| Formula | Space group | Theory | Remark | Result | measured |
|---|---|---|---|---|---|
| BO3Sb | P212121 | r2SCAN+rVV10 | - | net magnetic moment μ 0.0 μ_B/atom | - |
| gamma-FeLiO2 | - | HSE06 hybrid DFT | - | net magnetic moment μ 0.0 μ_B/atom | - |
| K2MnPdF6 | P21/c | r2SCAN+U | - | atomic volume 15 Å³/atom | - |
| KSc2F7 | Cmmm | PBE0 | - | calculated minimum direct band gap 9.11 eV; volumetric mass density 3.08 g/cm^3; energy above the convex hull of competing phases 4 meV/atom | - |
| CrCs2F6 | Fm-3m | r2SCAN+U | - | volumetric mass density 3.99 g/cm^3 | - |
| AlClO | Pca21 | r2SCAN+D4 | - | calculated energy gap 4.8 eV | - |
| Sb4Te2U3 | Immm | DFT (PBE) | - | site magnetic moment (max.) 2.07 μ_B; magnetic polarization J 0.08 T; abs(P(E_F)) 68 %; energy change from FM to the most stable non-FM ordering -25 meV per magnetic atom | - |
| CoLi2Si3 | P63/mmc | the RPA on formation and cohesion (on PBEsol's orbitals) | from ferromagnetic hcp Co | RPA formation energy -0.27 eV atom⁻¹ | - |
| CoF6NaNi | Cm | r2SCAN+U | - | site magnetic moment (max.) 3.13 μ_B; magnetic polarization J 0.21 T; energy change from FM to the most stable non-FM ordering -103 meV per magnetic atom | - |
| CO3Sr | P21/m | DFT (PBE) | - | volumetric mass density 3.53 g/cm^3; energy above the convex hull of competing phases 11 meV/atom; cohesive energy per atom 6.05 eV atom⁻¹ | CO3Sr (strontianite, Pnma): density = 3.78 g/cm³ (from specific gravity) |
| ordered LiGaSe1.5S0.5 | Pc | DFT (PBE) | - | volumetric mass density 3.78 g/cm^3; energy above the convex hull of competing phases 1 meV/atom; cohesive energy per atom 3.37 eV atom⁻¹ | - |
| Cd(OH)F·2H2O | Cm | r2SCAN+D4 | - | atomic volume 9 Å³/atom | - |
| Ru5S2Se10Zn2 | Pca21 | HSE06 hybrid DFT | - | calculated energy gap 1.3 eV | - |
| FeO | P42/mmc | r2SCANh | - | site magnetic moment (max.) 3.39 μ_B; magnetic polarization J 0.00 T; energy change from FM to the most stable non-FM ordering -94 meV per magnetic atom | FeO (Fm-3m): ordered moment = 4.03 μB (for Fe, for the composition Fe₀.₉₉O, at 8 K, by neutron diffraction, on a powder) |
| AsCsIr2Sb | P4/nmm | r2SCAN meta-GGA | - | modulus of rigidity (G) 34 GPa; E 84 GPa | - |
| RbAuF2 | R-3m | r2SCAN meta-GGA | - | calculated energy gap 3.6 eV | - |
| AgCo2In4Ti4 | P2/m | r2SCAN meta-GGA | - | volumetric mass density 7.53 g/cm^3; energy above the convex hull of competing phases 36 meV/atom; cohesive energy per atom 3.95 eV atom⁻¹; electronic DOS g(E_F) 0.51 per eV per atom | - |
| BrY | C2/m | r2SCAN+D4 | - | formation energy -1.4 eV atom⁻¹ | - |
| DyLuS3 | R3 | PBE-1/2 | 4f levels left out | offset ΔE_g of the smallest direct gap above the bandgap at the PBE-1/2 level 0.31 eV | - |
| γ-FeSi2 | - | r2SCAN meta-GGA | - | formation energy -0.1 eV atom⁻¹ | FeSi2 (Cmce): formation enthalpy = -18.6 kcal/mol (298 K) |
| RbPd2Sb2 | I4/mmm | r2SCAN meta-GGA | - | volumetric mass density 6.43 g/cm^3; energy above the convex hull of competing phases 60 meV/atom; cohesive energy per atom 3.29 eV atom⁻¹; electronic DOS g(E_F) 0.49 per eV per atom | - |
| NdPb4Sb4 | P-3m1 | r2SCAN+rVV10 | - | formation energy -0.3 eV atom⁻¹ | - |
| orthorhombic CaO3Pb | - | r2SCANh | - | calculated minimum direct band gap 1.78 eV; calculated band gap including spin-orbit coupling 1.77 eV; volumetric mass density 7.26 g/cm^3; energy above the convex hull of competing phases 15 meV/atom | - |
| F4HfORb2 | P4/mmm | r2SCAN+rVV10 | - | atomic volume 20 Å³/atom | - |
| AgHgKS2 | I-4m2 | r2SCAN+rVV10 | - | atomic volume 24 Å³/atom | - |
| HfMn | Pm-3m | DFT (PBE) | - | volumetric mass density 12.14 g/cm^3; energy above the convex hull of competing phases 76 meV/atom; cohesive energy per atom 5.26 eV atom⁻¹; electronic DOS g(E_F) 1.15 per eV per atom | - |
| VCoGa8 | Fd-3m | r2SCAN meta-GGA | - | net magnetic moment μ 0.2 μ_B/atom | - |
| LiMoO6V | Cm | r2SCAN+rVV10 | - | net magnetic moment μ 0.0 μ_B/atom | - |
| Li2MnSe2 | Pmn21 | r2SCAN+rVV10 | - | formation energy -1.2 eV atom⁻¹ | - |
| HfTiN2Cl2 | P21/m | HSE06 hybrid DFT | - | calculated energy gap 2.1 eV | - |
| Cr3V | Fm-3m | r2SCAN meta-GGA | - | net magnetic moment μ 0.1 μ_B/atom | - |
| MnNiO3 | R3c | r2SCAN+U | - | current spin polarization along the optimal direction 0.0 %; maximum altermagnetic spin splitting 0.00 eV; avg. altermagnetic splitting ΔE_avg 0.000 eV; stabilization energy of the best altermagnetic state over the best non-altermagnetic state -23.1 meV per magnetic atom | - |